MoSeTe (space group P3̄m1, trigonal) was studied in optB86b-vdW, where its volume equals 22.9 Å³/atom.
In experiments on BaAl2Si2O8 (celsian, monoclinic, C2/c), the density is 3.4 g/cm³. Within r2SCAN+rVV10, BaAl2Si2O8 (space group P-3) is found to have a density of 3.31 g/cm³, an energy above competing phases of 7 meV/atom and a cohesive energy of 6.54 eV/atom.
Within r2SCAN+rVV10, KLaP₂S₆ (space group P2₁/c, monoclinic) is found to have a net moment of 0.00 μB/atom.
Within DFT-r2SCAN, ErNi4Ge (space group Cmmm) is found to have a shear modulus of 75 GPa and a Young's modulus of 196 GPa.
Within r2SCAN+U+rVV10, the (221) facet of Rb₂LiMoCl₆ (rubidium lithium molybdenum chloride) (space group Fm3̄m, cubic) is found to have a surface energy of 0.33 J/m2.
Mn₃Co₄Ge₆ (manganese cobalt germanide) (space group Cmm2, orthorhombic) was studied in DFT-r2SCAN, where its density equals 8.05 g/cm³, its energy above competing phases equals 116 meV/atom, its cohesive energy equals 4.06 eV/atom and its states at Fermi level equals 0.28 per eV per atom.
AgZn₂GaSe₄ (silver zinc gallium selenide) (space group I4̄2m, tetragonal) was studied in HSE06 with spin-orbit coupling where it matters, averaged at 300 K, over all directions, where its mean hole mass in HSE06 equals 0.73 mₑ.
Within HSE06, as a correction to r2SCAN+rVV10, the (112̄0) facet of CdGaSbTe (space group R3m, rhombohedral) is found to have an ionisation energy by HSE06 of 5.08 eV and an electron affinity by HSE06 at the most stable face of 4.21 eV.
In experiments on LaMnSi2 (Cmcm), the net moment is 0.45 μB/atom (extrapolated to infinite field, at 4.2 K, by magnetic measurements, on a polycrystal). LaMnSi2 (space group Cmcm) was studied in DFT-r2SCAN, where its net moment equals 0.00 μB/atom.
Within DFT-PBEsol, intermetallic Li₂IrAl (space group F4̄3m, cubic) is found to have a volume of 13.0 Å³/atom.
Lu₄InN₃ (lutetium indium nitride) (space group P6₃/mmc, hexagonal) was studied in DFT-r2SCAN, where its density equals 10.97 g/cm³, its energy above competing phases equals 11 meV/atom, its cohesive energy equals 5.92 eV/atom and its states at Fermi level equals 0.20 per eV per atom.
Within the RPA on the rivals' mixture (on r2SCAN's orbitals), ScNiB₂ (scandium nickel boride) (space group Pnma, orthorhombic) is found to have an energy above the rivals' mixture by the RPA of 114 meV per atom.
Within DFT-HSE06, MgBe2Te3 (space group Cc) is found to have a theoretical band gap of 2.77 eV.
The (111) facet of Sc₂NiSi₃ (scandium nickel silicide) (space group Pmmn, orthorhombic) (spin-paired calculation) was studied in DFT-r2SCAN, where its surface energy equals 1.48 J/m2.
The (010) facet of NbTe₅ (niobium telluride) (space group Cmcm, orthorhombic) was studied in r2SCAN+rVV10, where its work function equals 4.24 eV.
Within HSE06 with spin-orbit coupling where it matters, over all directions, PrPaO₄ (praseodymium protactinium oxide) (space group I4₁/amd, tetragonal) (remark: without spin-orbit coupling) is found to have a mean electron mass of 2.16 m_e.